crystal & space group & system & functional & remark & result & measured \\
\hline
Al₃As₂Sb & Cm & - & revPBE+D3(BJ) & - & computed maximum gap around the Fermi energy 1.178 eV; computed energy separation between the highest filled and lowest empty states 1.178 eV & - \\
manganese sulfide & R3̄m & neutral S vacancy defect, 28-atom supercell & HSE06 & - & computed maximum gap around the Fermi energy 2.081 eV; computed energy separation between the highest filled and lowest empty states 2.081 eV; net spin magnetic moment per cell 0.000 μ_B; highest spin moment of any atom 4.401 μ_B & - \\
CdZnTe2 & P3m1 & neutral Te vacancy (site 3 of 6), 36-atom cell & optB88-vdW & - & computed maximum gap around the Fermi energy 0.718 eV; computed energy separation between the highest filled and lowest empty states 0.718 eV & - \\
Mo₃WS₈ & P6̄m2 & As dopant on a S site (site 4 of 4), substitution level 1/24 & LDA & doubtful & computed maximum gap around the Fermi energy 0.473 eV & - \\
Zn₆S₅Se & P3m1 & neutral Se interstitial, 36-atom supercell & r2SCAN & - & computed maximum gap around the Fermi energy 1.421 eV; computed energy separation between the highest filled and lowest empty states 1.421 eV & - \\
AlGa₂PAs₂ & Imm2 & neutral Ga antisite on the Al site, 30-atom supercell & PBEsol & - & computed maximum gap around the Fermi energy 1.187 eV; computed energy separation between the highest filled and lowest empty states 1.187 eV & - \\
galena (PbS) & Fm-3m & - & HSE06@PBE & - & computed maximum gap around the Fermi energy 0.910 eV; computed energy separation between the highest filled and lowest empty states 0.910 eV & band gap = 0.41 eV (cubic, 298 K) \\
2H-WSe2 & P63/mmc & neutral Se interstitial, 24-atom cell & GFN1-xTB (tight binding) & - & computed maximum gap around the Fermi energy 0.556 eV; computed energy separation between the highest filled and lowest empty states 0.556 eV & undoped WSe2 (2H, P63/mmc): band gap = 1.2 eV \\
Zr₃HfO₈ & Pmm2 & neutral O vacancy defect (site 2 of 6), 24-atom supercell & LDA & - & computed maximum gap around the Fermi energy 2.680 eV; computed energy separation between the highest filled and lowest empty states 0.919 eV & - \\
Sr₂BN₂Br & R3̄m & neutral N vacancy defect, 24-atom supercell & PBE & - & computed maximum gap around the Fermi energy 2.831 eV; computed energy separation between the highest filled and lowest empty states 0.000 eV & - \\
hafnium germanate & C2/c & neutral Hf vacancy defect, 24-atom supercell & r2SCAN & - & computed maximum gap around the Fermi energy 4.036 eV; computed energy separation between the highest filled and lowest empty states 4.036 eV & - \\
Ti₂ZrPb₃O₉ & Pmm2 & Cu dopant on a Pb site (site 2 of 2), substitution level 1/6 & HSEsol & - & computed maximum gap around the Fermi energy 3.390 eV; computed energy separation between the highest filled and lowest empty states 3.390 eV; net spin magnetic moment per cell 1 μ_B; highest spin moment of any atom 0.653 μ_B & - \\
Bi3SbSe6 & - & sheet & HSE06 & - & computed maximum gap around the Fermi energy 1.237 eV; computed energy separation between the highest filled and lowest empty states 1.237 eV & - \\
Si₄Ge₃Sn & P1 & - & HSE06@PBE & - & computed maximum gap around the Fermi energy 0.812 eV; computed energy separation between the highest filled and lowest empty states 0.812 eV & - \\
Al₂YInN₄ & P4̄2m & neutral Al antisite on the Y site, 32-atom supercell & HSE06 & - & computed maximum gap around the Fermi energy 2.372 eV; computed energy separation between the highest filled and lowest empty states 2.372 eV & - \\
Al5GaNP2As3 & Cm & neutral P-on-As antisite (site 2 of 3), 36-atom cell & HSE06@PBE & - & computed maximum gap around the Fermi energy 0.740 eV; computed energy separation between the highest filled and lowest empty states 0.740 eV & - \\
half-Heusler TiPtSn & F-43m & - & r2SCAN & - & computed maximum gap around the Fermi energy 0.984 eV; computed energy separation between the highest filled and lowest empty states 0.984 eV & - \\
Zn₂CdMgO₄ & P3m1 & neutral Mg vacancy defect, 32-atom supercell & PBE & doubtful: the moment doesn't fit the electron count, so bands are partly filled on this k-mesh & computed maximum gap around the Fermi energy 0.710 eV; computed energy separation between the highest filled and lowest empty states 0.000 eV & - \\
CrInO₂Cl₂ & Pmm2 & Zn dopant on a Cr site, substitution level 1/4 & LDA & - & computed maximum gap around the Fermi energy 0.925 eV; computed energy separation between the highest filled and lowest empty states 0.000 eV & - \\
titanium dioxide & Fd3̄m & Ga dopant on a Ti site, substitution level 1/8 & HSEsol & - & computed maximum gap around the Fermi energy 4.722 eV; computed energy separation between the highest filled and lowest empty states 0.000 eV; net spin magnetic moment per cell 1 μ_B; highest spin moment of any atom 0.122 μ_B & undoped TiO2 (anatase, I41/amd): band gap = 3.2 eV (bulk) \\
Bi₂Sb₂Se₃Te₃ & - & neutral Se vacancy defect (site 2 of 3) in a sheet, 20-atom supercell & HSE03 & - & computed maximum gap around the Fermi energy 0.571 eV; computed energy separation between the highest filled and lowest empty states 0.571 eV & - \\
Al₂SeS & P6̄m2 & - & revTPSS & - & computed maximum gap around the Fermi energy 1.290 eV; computed energy separation between the highest filled and lowest empty states 1.290 eV & - \\
In2AsP & P-4m2 & Se substituting for P (site 1 of 2), 1 in 6 & r2SCAN & - & computed maximum gap around the Fermi energy 0.310 eV; computed energy separation between the highest filled and lowest empty states 0.000 eV & - \\
Ga₄TeSe₃ & P3m1 & neutral Se vacancy defect (site 3 of 3), 32-atom supercell & HSE06@PBE & - & computed maximum gap around the Fermi energy 0.820 eV; computed energy separation between the highest filled and lowest empty states 0.820 eV & - \\
Mo₂W₂Te₅SSe₂ & Cm & - & r2SCAN+rVV10 & - & computed maximum gap around the Fermi energy 0.861 eV; computed energy separation between the highest filled and lowest empty states 0.861 eV & - \\
MoWS₂Se₂ & Pm & P dopant on a S site (site 2 of 4), substitution level 1/8 & r2SCAN+D3(BJ) & - & computed maximum gap around the Fermi energy 0.535 eV; computed energy separation between the highest filled and lowest empty states 0.000 eV & MoWS2Se2 (alloy, P63/mmc): optical gap = 1.74 eV (nanostructure, UV-Vis absorbance) \\
AlCuSi₂O₆ & C2/c & - & AM05 & - & computed maximum gap around the Fermi energy 2.768 eV; computed energy separation between the highest filled and lowest empty states 2.768 eV & - \\
Ca4Al6O13 & I-43m & - & HSE06@PBE & - & computed maximum gap around the Fermi energy 5.451 eV; computed energy separation between the highest filled and lowest empty states 5.451 eV & - \\
SnSi₃C₄ & P4̄3m & - & r2SCAN & - & computed maximum gap around the Fermi energy 2.044 eV; computed energy separation between the highest filled and lowest empty states 2.044 eV & - \\
alpha-Ga2O3 & R-3c & - & HSE06@PBE & - & computed maximum gap around the Fermi energy 4.402 eV; computed energy separation between the highest filled and lowest empty states 4.402 eV & band gap = 5.1 eV (α, corundum) \\
Al₂GaScO₆ & R3 & neutral Sc vacancy defect, 40-atom supercell & PBE & - & computed maximum gap around the Fermi energy 3.768 eV; computed energy separation between the highest filled and lowest empty states 0.000 eV & - \\
MoWTeSe₃ & Cm & - & rVV10 & - & computed maximum gap around the Fermi energy 0.763 eV; computed energy separation between the highest filled and lowest empty states 0.763 eV & - \\